PET-MAD-S 1.6 (machine-learned potential) run on TiNb2MoN4 (P3m1) finished: Hill shear modulus = 181.8 GPa, Young's modulus (Voigt–Reuss–Hill average) = 439.5 GPa, c11 = 456.9 GPa, c12 = 129.3 GPa, c13 = 138.0 GPa, c33 = 550.2 GPa
SevenNet-0 (machine-learned potential) run on RuNiAgAl (F-43m) finished: formation energy = 0.01 eV per atom
DFT (PBE) run on titanium orthosilicate (TiSiO4) (Cmmm), -2.25% axial strain in the [100] direction finished: calculated E_gap = 1.06 eV
PET-OMat-S (machine-learned potential) run on SnSi11 (Cm) finished: formation energy = 0.05 eV per atom
DFT (PBEsol) run on MgGa2GeN4 (I-4), +0.75% equibiaxial strain in (001) finished: V/N = 11.6 A^3/atom
PW91 run on Ge2STe (Cm), -2.25% biaxial strain in the (100) plane, other dimensions held finished: energy relative to the unstrained structure = 9.998 meV/atom, mean in-plane stress (negative in compression) = -2.870 GPa
DFT (PBEsol) run on Mg4CuSe5 (I4/mmm), -0.75% biaxial strain in the (001) plane finished: ε_⊥ (normal to the (001) plane) = 0.468 %
LDA+U run on MgZnO2 (P3m1), +0.5% equibiaxial strain in (0001) finished: V/N = 11.5 A^3/atom
r2SCAN+D4 run on alpha-cristobalite silica (P41212) finished: V/N = 13.7 A^3/atom [observed: volume = 14.35 Å³/atom (diffraction)]
MACE-MPA-0 (machine-learned potential) run on CrVCN (P4/mmm) finished: Hill shear modulus = 143.4 GPa, Young's modulus (Voigt–Reuss–Hill average) = 368.0 GPa, c11 = 479.4 GPa, c12 = 240.3 GPa, c13 = 122.5 GPa, c33 = 611.8 GPa
PET-OMat-S (machine-learned potential) run on fluoroperovskite TlCaF3 finished: Hill shear modulus = 23.70 GPa, Young's modulus (Voigt–Reuss–Hill average) = 61.43 GPa, c11 = 101.0 GPa, c12 = 24.76 GPa, c44 = 17.08 GPa, Hill-averaged Poisson ratio = 0.296
DFT (PBE) run on C49 titanium disilicide finished: distance from Si to its farthest first-shell neighbor = 2.826 angstrom
BLYP run on ScN (F-43m), on the lattice of InN (remark: without LO-TO splitting) finished: highest optical phonon frequency at Γ = 364 1/cm [observed: ScN (Fm-3m): highest zone-centre phonon = 340.7 cm⁻¹ (film, spectroscopic ellipsometry)]
DFT-LDA run on AgCuMn2P2 (Pmm2) finished: calculated E_gap = 0.00 eV
DFT (PBEsol) run on copper selenate (CuSeO4) (Cmcm) finished: highest spin magnetic moment among all atomic sites = 0.637 μ_B [observed: CuSeO4 (Pnma): ordered moment = 0.9 μB (for Cu, give or take 0.1, at 7.2 K, by neutron diffraction, on a powder)]
rev-vdW-DF2 run on FeWS3Se (P3m1), at 1 GPa finished: change in cell volume = -2.023 %
revPBE+D3(BJ) run on Ga5AlN6 (Cm), -1.2% axial strain in the [010] direction finished: harmonic mean of the directional hole effective masses = 0.486 m0
DFT (PBEsol) run on Ga3Zn (Pm-3m) finished: minimum optical phonon frequency ω_min at the Γ point (imaginary modes negative) = 75.60 1/cm
HSEsol run on In3GaN4 (Pm) finished: calculated minimum direct band gap = 0.992 eV
DFT (PBE) run on copper (Cu) finished: c44 = 77.97 GPa, Hill-averaged Poisson ratio = 0.338, polycrystalline longitudinal elastic wave velocity v_l = 4.832 km/s, transverse wave speed c_T in a polycrystalline solid = 2.390 km/s, θ_D from elastic constants = 348.7 K [observed: C44 = 75 GPa (single crystal, 300 K), Poisson's ratio = 0.35 (fcc, 293 K), longitudinal speed of sound = 4.76 km/s (polycrystal, 295 K), transverse speed of sound = 2325 m/s (293 K), Debye temperature = 340 K (fcc)]
DFT (PBEsol) run on C1b MnPtSb finished: V/N = 19.3 A^3/atom [observed: volume = 19.86 Å³/atom (diffraction)]
PET-OMat-S (machine-learned potential) run on Co5Cu (P-62m), +3.6% axial strain in the [1-100] direction finished: energy relative to the unstrained structure = 8.042 meV/atom, uniaxial stress (+ tensile, − compressive) = 5.887 GPa
PET-OMat-S (machine-learned potential) run on Ba2ZrVO6 (P4/mmm) finished: V/N = 14.0 A^3/atom
DFT (PBE) run on Mg5S4Se (I-4m2) (remark: doubtful: it includes the strain energy of another functional's geometry) finished: formation energy = -1.39 eV per atom